Computed values

Task: estimate the PBEsol result for TiIr2Ga [I4/mmm] (-3% uniaxial strain along [001]).
Answer: density of states within about 0.2 eV of the Fermi energy 0.250 states/eV per atom, average Fermi velocity 6.881 10⁵ m/s, strain energy E_s 9.895 meV/atom and longitudinal stress in uniaxial tension (+) or compression (−) -7.651 GPa

Task: estimate the r²SCAN result for Ca₃O₇Ti₂ [Cmc2₁, No. 36] (at 5 GPa).
Answer: d_max from O to its first coordination shell 1.971 Å and volume strain ε_V -2.823 %

Q: What does r²SCAN give for Au₅LaS₄ [P1̄, No. 2]?
A: The E_form is -0.64 eV atom⁻¹.

Q: What does r²SCAN give for Ge₂Ru [Cmce, No. 64]?
A: The density of states within about 0.4 eV of the Fermi energy is 0.560 states/eV per atom.

Q: What does PBEsol give for FeInSc₂ [P4/mmm, No. 123]?
A: The density of states within about 0.2 eV of the Fermi energy is 0.416 states/eV per atom and the average Fermi velocity is 4.305 10⁵ m/s.

Q: What does HSE06 give for orthorhombic tungstic oxide [Pbcn, No. 60] (+3.6% uniaxial strain along [001])?
A: The computed energy gap is 2.79 eV.
Experiment gives unstrained WO3 (P21/c) a band gap of 2.7 eV.

Q: What does MS-B86bl give for Al₄GaN₈Sc₃ [Cm, No. 8] (-2% biaxial strain in the (010) plane)?
A: The average electron effective mass is 0.33 m_0.

Task: estimate the RPA@r²SCAN result for Au₂PSe [R3̄m, No. 166] (remark: doubtful: it includes the strain energy of another functional's geometry).
Answer: E_form 0.24 eV atom⁻¹

Task: estimate the LDA result for Ag₂AsCs₂PRb₂ [Pm, No. 6] (remark: doubtful: it includes the strain energy of another functional's geometry).
Answer: E_form -0.43 eV atom⁻¹

Task: estimate the GLLB-SC result for BaSe₃Si [C2/m, No. 12] (remark: doubtful).
Answer: hole effective mass (harmonic mean over directions) 1.201 m_0

Task: estimate the TM result for Al₂Cu₂Te₆Zn [P1, No. 1].
Answer: density of states within about 0.4 eV of the Fermi energy 0.456 states/eV per atom

Q: What does HSEsol give for Ba₂MnO₆Te [Fm3̄m, No. 225]?
A: The largest atomic spin magnetic moment is 4.553 μB.
Experimentally, it has an ordered moment of 4.34 μB (for Mn, 2.1 K, neutron powder diffraction).

Q: What does PBEsol give for AlNi₉Sn₂ [P4/mmm, No. 123]?
A: The crystal density is 9.198 g/cm^3, the average distance from each atom to its closest neighbor is 2.525 Å, the lattice parameter a is 3.645 Å, the c is 10.77 Å and the ⟨d⟩ from the Al site to its 12 NNs is 2.507 Å.

Task: estimate the WC result for Pd₄RhZn₅ [P4/mmm, No. 123] (+3% uniaxial strain along [001]).
Answer: density of states within about 0.2 eV of the Fermi energy 0.354 states/eV per atom

Task: estimate the r²SCAN result for Co₃Zn₄ [R3̄m, No. 166] (on the lattice of Ir3Zn4) (remark: doubtful: a control may not isolate what it is meant to, or may not be quite as described).
Answer: density of states within about 0.2 eV of the Fermi energy 0.648 states/eV per atom, spin polarization ratio near the Fermi energy -52.19 %, elastic stiffness constant C11 90.55 GPa, elastic stiffness constant C12 55.00 GPa, elastic stiffness constant C13 2.09 GPa and elastic stiffness constant C33 108.2 GPa

Task: estimate the r²SCAN result for LaAlO₃ (lanthanum aluminum oxide) [P3m1, No. 156].
Answer: crystal density 5.270 g/cm^3, average distance from each atom to its closest neighbor 2.028 Å, lattice parameter a 3.507 Å, c 6.327 Å and ⟨d⟩ from the Al site to its 4 NNs 1.963 Å
As measured, LaAlO3 (pseudocubic perovskite, R-3c) has a density of 6.51 g/cm³ (single crystal, 298 K).

Task: estimate the HSE12s+SOC result for Pt₃Sb₄Sr₂Zr [P4̄m2, No. 115] (+2.4% biaxial strain in the (001) plane, other dimensions held).
Answer: computed energy gap 0.00 eV

Task: estimate the HSE06 result for CrN₄Nb₂Ta [R3m, No. 160].
Answer: magnetic moment 0.35 μ_B/atom

Q: What does PET-OMat-S (machine-learned potential) give for ClCoIO₂Sr₂ [I4mm, No. 107]?
A: The bulk modulus is 35 GPa.

Task: estimate the HSE06 result for CCrN₂W₂ [I4/mmm, No. 139].
Answer: average volume per atom 9.6 A^3/atom

Q: What does TASK give for GeI4 [I-42m] (at 6 GPa)?
A: The average electron effective mass is 0.40 m_0.

Task: estimate the HSE06+D3(BJ) result for C18H10F3NO6S4 [P-1] (at 2 GPa) (remark: doubtful: the cell isn't fully relaxed).
Answer: computed direct band gap 1.764 eV

Task: estimate the vdW-DF2 result for In5AuAlN7 [R3m].
Answer: density of states within about 0.4 eV of the Fermi energy 0.215 states/eV per atom

Q: What does PET-MAD-S 1.6 (machine-learned potential) give for Cu₃GaPd₄ [Cmmm, No. 65] (Cmmm order with 42% unlike pairs)?
A: The polycrystalline transverse sound velocity is 1.881 km/s and the Debye temperature Θ_D from the average sound velocity is 265.6 K.

Task: estimate the r²SCAN result for Ag₂Cl₆InLi [R3, No. 146].
Answer: average electron effective mass 0.44 m_0

Task: estimate the v2-sregTM result for AlGaLaZn₂ [Imm2, No. 44].
Answer: computed energy gap 0.00 eV

Q: What does r²SCAN give for CuPtZr₄ [I422, No. 97] (+2% biaxial strain in the (100) plane)?
A: The average volume per atom is 20.0 A^3/atom.

Q: What does r²SCAN+rVV10 give for Sn₂Se₃ (tin sesquiselenide) [R3̄m, No. 166]?
A: The E_form is -0.43 eV atom⁻¹.

Q: What does PBEsol give for MgSeTe₃Zn₃ [R3m, No. 160] (remark: without LO-TO splitting)?
A: The highest optical phonon frequency at Γ is 267 1/cm.

Q: What does PET-MAD-S 1.6 (machine-learned potential) give for Ba2BiTaO6 [C2/m] (+1% uniaxial strain along [100])?
A: The average volume per atom is 15.8 A^3/atom.

Task: estimate the r²SCAN result for TaNb3AsP3 [Cm] (at 15 GPa).
Answer: lattice parameter a 11.63 Å, unit-cell edge length b 3.290 Å, c 6.634 Å, crystal density 8.561 g/cm^3, average distance from each atom to its closest neighbor 2.489 Å and shortest As–X distance (X in the first shell) 2.544 Å

Q: What does PBEsol give for Au₆CuPd [I4/mmm, No. 139]?
A: The average volume per atom is 16.0 A^3/atom.